First-principles data

Calculations on YTiPO (space group P4/nmm) (on the lattice of YRuPO) with HSE06 yield a computed E_g of 0.00 eV.

Calculations on orthorhombic CrB with PBEsol yield an incompressibility of 321 GPa. When it is measured, the bulk modulus is 269 GPa (powder, X-ray diffraction under hydrostatic compression).

Calculations on Ni₂AgMo (space group I4/mmm, tetragonal) with WC yield a V/N of 13.1 Å³ per atom.

With PBEsol+SOC, we obtain for FeCo₂ (space group C2/c, monoclinic) a computed E_g of 0.00 eV.

Calculations on SnSi₂ (space group I4₁/amd, tetragonal) with WC (remark: doubtful: it includes the strain energy of another functional's geometry) yield a formation enthalpy of 0.13 eV/atom.

With PBEsol, we obtain for MgPtCuIn (space group F-43m) an incompressibility of 123 GPa.

Calculations on AlIn₃P₃Sb (space group R3m, rhombohedral) (+2.25% shear strain between [0001] and [11-20]) with PET-OMat-S (machine-learned potential) (remark: without LO-TO splitting) yield a top zone-centre optical mode of 338 cm^-1.

With vdW-DF2, we obtain for Sc₃RhS₆ (space group R3̄, rhombohedral) a m_e* of 0.96 m_e.

Calculations on LaRu2Cu2C (space group P4/mmm) with r2SCAN yield a V/N of 15.2 Å³ per atom.

Calculations on ZrS₂Br₂ (space group C2/m, monoclinic) (-1% biaxial strain in the (001) plane) with rVV10 yield a V/N of 26.3 Å³ per atom.

Calculations on BaCaOS (space group P63mc) with PBEsol+U+D4 yield a C33 of 66.38 GPa, a C44 of 24.91 GPa, a Poisson's ratio (Hill) of 0.343, a speed of sound (longitudinal, polycrystalline) of 4.593 km/s, a shear sound speed (polycrystalline) of 2.243 km/s and an elastic-constant Debye temperature T_D of 257.5 K.

Calculations on CrCo₂Te₄ (space group P4̄2m, tetragonal) with r²SCAN+rVV10 (remark: not the ground state; doubtful) yield a lowest q = 0 optical phonon frequency ν_opt (minus sign if imaginary) of -391.6 cm^-1.

With PBEsol, we obtain for Ga₂MnSe₄ (space group I4̄, tetragonal) (-1.2% biaxial strain in the (001) plane) a lowest q = 0 optical phonon frequency ν_opt (minus sign if imaginary) of 69.65 cm^-1.

With HSE06, we obtain for CoAuP (space group P4/nmm, tetragonal) a V/N of 13.8 Å³ per atom.

Calculations on Sc₂AsPSe₈ (space group P1, triclinic) with PET-MAD-S 1.6+D3(BJ) (machine-learned potential) yield a V/N of 25.4 Å³ per atom.

With optB88-vdW, we obtain for ordered CdS₀.₅Se₀.₅ (space group I4₁/amd, tetragonal) (at 2 GPa) (remark: without LO-TO splitting) a top zone-centre optical mode of 244 cm^-1.

Calculations on Hf₂S (space group P3̄m1, trigonal) with r²SCAN-L yield a density of electronic states g(E) within roughly 0.2 eV on either side of the Fermi level of 0.259 states/eV per atom and a Fermi-surface average of v_F of 5.073 10⁵ m/s.

With PBEsol, we obtain for Mg3Pd4Zn2 (space group P-3m1) a density of electronic states g(E) within roughly 0.2 eV on either side of the Fermi level of 0.314 states/eV per atom.

Calculations on SmYO2Br2 (space group Imma) (+1% biaxial strain in the (001) plane) with M05-2X yield a net magnetic moment μ of 0.83 μB per atom.

With r2SCAN, we obtain for CaAg2P (space group Cm) a density of electronic states g(E) within roughly 0.2 eV on either side of the Fermi level of 0.398 states/eV per atom, a Fermi-surface average of v_F of 4.543 10⁵ m/s, a Drude plasma energy ħω_p averaged over directions of 3.441 eV and an orientationally averaged ρλ figure of merit of 22.07 10⁻¹⁶ Ω m².

With optB88-vdW, we obtain for PtTe5 (space group Cmmm) (at 3 GPa) (remark: without LO-TO splitting) a top zone-centre optical mode of 159 cm^-1.

With HSE06, we obtain for Ga2Al3P2Sb3 (space group R3m) a computed E_g of 1.00 eV.

With HSE06, we obtain for MoSi₂ (space group P4/mmm, tetragonal) (on the lattice of MoAl2) (remark: doubtful) a Fermi-surface average of v_F of 7.154 10⁵ m/s.

Calculations on Ta3NbV2N6 (space group P-6) with PBEsol yield a C33 of 669.6 GPa, a C44 of 178.1 GPa, a Poisson's ratio (Hill) of 0.254, a speed of sound (longitudinal, polycrystalline) of 7.067 km/s, a shear sound speed (polycrystalline) of 4.061 km/s and an elastic-constant Debye temperature T_D of 613.4 K.

Calculations on TiSe₂Br₂ (space group C2/m, monoclinic) with evGW@r²SCAN yield a computed E_g of 2.50 eV.

Calculations on Zn₂Ni₆N (space group Fm3̄m, cubic) with r2SCAN yield a formation enthalpy of -0.18 eV/atom.

Calculations on NiAg₂O₂ (space group R3̄m, rhombohedral) with HSE06 (remark: doubtful: it relaxed to a cell whose proportions differ from the given one's by over 8%) yield a computed E_g of 0.00 eV. When NiAg2O2 (C2/m) is measured, the band gap is 0 eV (a metal, no gap).

With QSGW, we obtain for SnMgO₃ (space group P2₁/m, monoclinic) (on the lattice of MgGeO3) a computed minimum vertical band gap of 4.959 eV.

Calculations on Al₈Zr₃La (space group P3m1, trigonal) with PBEsol yield a C33 of 157.2 GPa, a C44 of 78.24 GPa, a Poisson's ratio (Hill) of 0.200, a speed of sound (longitudinal, polycrystalline) of 6.520 km/s, a shear sound speed (polycrystalline) of 3.991 km/s and an elastic-constant Debye temperature T_D of 495.8 K.

With PET-OMat-S (machine-learned potential), we obtain for Mn₂MgSe₂Te (space group Imm2, orthorhombic) (remark: not the ground state; without LO-TO splitting) a top zone-centre optical mode of 258 cm^-1.

Calculations on NiAs-type ScTe with PET-OMAD-S (machine-learned potential) (remark: without LO-TO splitting) yield a top zone-centre optical mode of 215 cm^-1.

Calculations on AlAs (+2% biaxial strain in the (111) plane, other dimensions held) with PBEsol+D4 yield a computed minimum vertical band gap of 1.618 eV. Experiment gives unstrained AlAs (zincblende, F-43m) a smallest direct gap of 3.1 eV (low temperature).